Na2In2GeS6 (Cc): theory against experiment

### Band gap
| source | value | notes |
|---|---|---|
| experiment | 3.17 eV | powder, 298 K, UV-vis diffuse reflectance |
| DFT (LDA) | 2.06 eV | calculated |
| LC-ωPBE, on the r²SCAN+rVV10 structure | 8.39 eV | calculated |
| DFT-PBEsol | 2.26 eV | calculated |
| rVV10 | 1.90 eV | calculated |
| PBE0 | 4.13 eV | calculated |
| G0W0 from HSE06, on the r²SCAN+rVV10 structure | 4.22 eV | calculated |
| DFT-PBE | 2.24 eV | calculated |
| DFT-r2SCAN | 2.81 eV | calculated |
| G0W0 from PBE, on the r²SCAN+rVV10 structure | 3.74 eV | calculated |
| PBE0, on the r²SCAN+rVV10 structure | 4.08 eV | calculated |
| optB88-vdW | 2.09 eV | calculated |
| mBJ | 3.49 eV | calculated |
| PBEsol+D3(BJ) | 2.27 eV | calculated |
| r²SCAN+D3 | 2.75 eV | calculated |

### Volume
| source | value | notes |
|---|---|---|
| experiment | 25.07 Å³/atom | 293 K, diffraction |
| DFT (LDA) | 23.85 Å³/atom | calculated |
| PBE+D3 | 24.74 Å³/atom | calculated |
| DFT-r2SCAN | 25.74 Å³/atom | calculated |
| MS2 | 25.62 Å³/atom | calculated |
| r²SCANh | 25.64 Å³/atom | calculated |
| DFT-HSE06 | 25.93 Å³/atom | calculated |
| DFT-PBEsol | 25.26 Å³/atom | calculated |
| optB86b-vdW | 25.22 Å³/atom | calculated |
| revPBE | 28.11 Å³/atom | calculated |
| PBE0 | 26.05 Å³/atom | calculated |
| revTPSS | 26.12 Å³/atom | calculated |
| BEEF-vdW | 26.75 Å³/atom | calculated |
| DFT-PBE | 26.67 Å³/atom | calculated |
| LAK | 25.92 Å³/atom | calculated |

### Density
| source | value | notes |
|---|---|---|
| experiment | 3.256 g/cm³ | monoclinic, from X-ray cell |
| experiment | 3.255 g/cm³ | monoclinic, from X-ray cell |
| r²SCAN+rVV10 | 3.27 g/cm³ | calculated |
| DFT-PBE | 3.06 g/cm³ | calculated |
| HSE06+D3 | 3.41 g/cm³ | calculated |
| DFT-r2SCAN | 3.17 g/cm³ | calculated |
| DFT-PBEsol | 3.243 g/cm³ | calculated |